Crystal	Space group	System	measured	Theory	Result
alpha-SnSe	Pnma, No. 62	-	a = 11.5, b = 4.1, c = 4.4 Å (orthorhombic, Pnma setting, powder X-ray diffraction, on the paper's own axes), density = 6.2 g/cm³	rVV10	a 11.92 Å; lattice constant b 4.256 Å; unit-cell edge length c 4.551 Å; ρ 5.689 g/cm³; average nearest-neighbour interatomic distance 2.813 Å; average layer-to-layer distance 5.958 Å
monoclinic ordered Zr0.5Ti0.5O2	Cm, No. 8	titanium-site vanadium (4-fold site), V doping level: 25%	-	PBEsol	a 12.63 Å; lattice constant b 3.901 Å; unit-cell edge length c 9.038 Å; mean dopant–neighbour distance over the 4 closest atoms 1.906 Å; volumetric strain based on volume per atom -0.473 %